DFT results

Calculations on tetragonal AlIn2PSb2 (space group I-4m2, no. 119) (in the unit cell of In2AlAsSb2) with PBEsol (remark: doubtful: the gap is so narrow that the bands may be crossed or inverted) yield a computed band gap of 0.04 eV. Calculations on hexagonal Al3ZrHfC4 (space group P-6m2, no. 187) with r2SCAN yield a computed band gap of 0.00 eV. Calculations on orthorhombic ZnCdSiO4 (space group Imma, no. 74) with WC yield a mean electron mass of 0.24 electron masses. Calculations on monoclinic AlIn4As2Sb3 (space group Cm, no. 8) with PBEsol yield a lattice constant a of 14.68 Å, a lattice constant b of 4.452 Å, a lattice constant c of 10.86 Å, a density of 5.392 g/cm³, a mean distance to the nearest neighbour of 2.630 Å and a β of the conventional cell of 119.7 °. With PBE, we obtain for tetragonal Sn2Co3Mn3 (space group P-4m2, no. 115) (under biaxial strain of -2.4% in the (001) plane, other dimensions fixed) a density of states within about 0.2 eV of the Fermi level of 1.100 states/eV per atom, a spin polarisation near the Fermi level of -43.13 % and a largest spin moment on one atom of 2.999 μB. With PET-OMat-S (machine-learned potential), we obtain for Al3AsSb2 (space group P-4m2) (remark: without LO-TO splitting) a top optical phonon of 345 cm⁻¹. Calculations on orthorhombic AlCu2Ti3 (space group Pmmn, no. 59) with LDA yield an energy of formation of -0.21 eV per atom. With PET-OMat-S (machine-learned potential), we obtain for Fe4Co3Pt (space group Im-3m) a shear modulus (Hill average) of 43.74 GPa, a Young's modulus (Hill average) of 120.4 GPa, an elastic constant C11 of 170.3 GPa, an elastic constant C12 of 157.6 GPa and an elastic constant C44 of 117.1 GPa. Calculations on SrAl2TiO6 (space group P4/mmm) with PBEsol yield a hole mass (harmonic mean over directions) of 0.619 m_e. As measured, unstrained ZrN (Fm-3m) has a volume of 11.99 Å³/atom (diffraction). Calculations on rock-salt ZrN (space group Fm-3m) (+2.25% uniaxial strain along [001]) with AM05 yield a volume of 12.0 Å³ per atom. Calculations on orthorhombic PdTaSi4 (space group F222, no. 22) (P = 20 GPa) with PBEsol yield a density of states within about 0.2 eV of the Fermi level of 0.576 states/eV per atom. Calculations on Cu2GaAlO4 (space group P-3m1) (-3% biaxial strain in the (0001) plane) with PBEsol yield a mean electron mass of 0.54 electron masses. Calculations on trigonal CrW3NbN5 (space group P3m1, no. 156) (-1.5% biaxial strain parallel to (0001)) with PBEsol (remark: doubtful) yield a largest spin moment on one atom of 0.431 μB. Calculations on orthorhombic InAl3N4 (space group Amm2, no. 38) (Ima2 ordering) with SCAN (remark: doubtful: it includes the strain energy of another functional's geometry) yield an energy relative to the P-43m order of 24.20 meV/atom. With HSE06@PBE, we obtain for monoclinic Rb2Ge2Br3I3 (space group Cm, no. 8) (in the unit cell of Cs2Ge2Br3I3) a computed band gap of 0.86 eV. Calculations on monoclinic Cd4SSe3 (space group Pm, no. 6) with Stillinger-Weber (force field) yield a volume of 26.9 Å³ per atom. Calculations on trigonal NbWTa4C6 (space group P3m1, no. 156) with PBEsol (remark: doubtful: it includes the strain energy of another functional's geometry) yield an energy of formation of -0.50 eV per atom. Calculations on monoclinic MnCdSSe (space group Cm, no. 8) with PBEsol yield an energy of formation of -0.47 eV per atom. With PET-OMAD-S (machine-learned potential), we obtain for trigonal Zr2Si3C3Sn2 (space group P3m1, no. 156) (P = 2 GPa) a volume of 15.9 Å³ per atom. Calculations on rhombohedral NbLi3Te3S (space group R3m, no. 160) with PBE yield a mean electron mass of 1.50 electron masses. Calculations on tetragonal NiCoFe2 (space group P4/mmm, no. 123) (-2.25% biaxial strain parallel to (001)) with PET-OMat-S (machine-learned potential) yield an energy relative to the unstrained cell of 5.558 meV/atom and a mean in-plane stress, positive in tension of -2.723 GPa. In the lab, unstrained PdSe (P42/mbc) shows a volume of 19.50 Å³/atom (153 K, diffraction). Calculations on tetragonal PdSe (space group P42/m, no. 84) (-2.4% strain applied along the [110] axis) with PBEsol yield a volume of 19.4 Å³ per atom. Calculations on rhombohedral Co2PI (space group R-3m, no. 166) with PBEsol yield a volume of 15.0 Å³ per atom. With PBE, we obtain for monoclinic Sn2GeSi (space group Cm, no. 8) (+1.6% strain applied along the [100] axis) a density of states within about 0.4 eV of the Fermi level of 0.076 states/eV per atom, an energy relative to the unstrained cell of 1.806 meV/atom and a uniaxial stress, positive in tension of 1.348 GPa. Calculations on TaReSi (space group Ima2) with r2SCAN (remark: doubtful: a label or description may not fit the structure that was computed) yield a longest distance from Re to its first shell of neighbours of 3.039 Å. With PBEsol, we obtain for tetragonal TiSr2N2Br2 (space group I4/mmm, no. 139) (P = 20 GPa) a lattice constant a of 3.941 Å, a lattice constant c of 14.20 Å, a density of 6.188 g/cm³, a mean distance to the nearest neighbour of 2.304 Å, a shortest distance from Sr to its first shell of neighbours of 2.500 Å and a longest distance from Sr to its first shell of neighbours of 2.500 Å. Calculations on a 2D form of W2HfS3Se3 (strained +0.5% along both in-plane axes) with HSE06@PBE yield an ionization potential of 5.86 eV. With HSE03, we obtain for wurtzite SiGe (space group P63mc, no. 186) (-1.2% strain applied along the [0001] axis) a computed smallest direct gap of 0.729 eV. Calculations on orthorhombic ZrHf2Cr3N6 (space group Amm2, no. 38) (P = 8 GPa) with SevenNet-0 (machine-learned potential) yield a volume of 10.2 Å³ per atom. With HSE06@PBE, we obtain for monoclinic SnC2O6 (space group C2, no. 5) a computed band gap of 4.63 eV. With AM05, we obtain for orthorhombic perovskite NbRbO3 (under uniaxial strain of +2.4% in the [001] direction, other dimensions fixed) a computed band gap of 2.33 eV. With SevenNet-0 (machine-learned potential), we obtain for tetragonal Mn2Pt7Co3Fe2 (space group P4mm, no. 99) a volume of 13.8 Å³ per atom.